Computed values

| Compound | Space group | Case | Method | Volume [Å^3/atom] | lab value |
|---|---|---|---|---|---|
| Ag₂NiSn | P4/nmm | - | DFT (PBEsol) | 16 | - |
| NbCoCu₄ | F4̄3m | -3% (001) biaxial strain | DFT (PBEsol) | 12 | - |
| CsRbAgBi | Ama2 | - | MS0 | 43 | - |
| SnGeSi₇C₃ | Cm | -4.5% (001) biaxial strain | PET-OMat-S (machine-learned potential) | 15 | - |
| LuAsO₄ | P2₁/c | - | DFT (PBEsol) | 11 | LuAsO4 (I41/amd): volume = 12.53 Å³/atom (diffraction) |
| Sr₂CuO₂ClI | I4mm | - | DFT (PBEsol) | 20 | - |
| Zn₃N₂ | R3̄c | - | PET-MAD-S 1.6 (machine-learned potential) | 11 | - |
| Al3BAs3Sb | Amm2 | -2% uniaxial strain along [001] | PET-OMat-S (machine-learned potential) | 22 | - |
| Hf₃ZrPd₄Ge₄ | Pm | -0.5% (001) biaxial strain | DFT (PBEsol) | 16 | - |
| C₈H₉N₃O₂S₂ | P1̄ | - | HSE06+D3(BJ) | 10 | volume = 10.53 Å³/atom (293 K, diffraction) |
| Fe₂Pd₃Pt₂Ni | Amm2 | - | MACE-MPA-0 (machine-learned potential) | 14 | - |
| rhombohedral Al4C3 | R-3m | - | DFT-LDA | 11 | volume = 11.42 Å³/atom (diffraction) |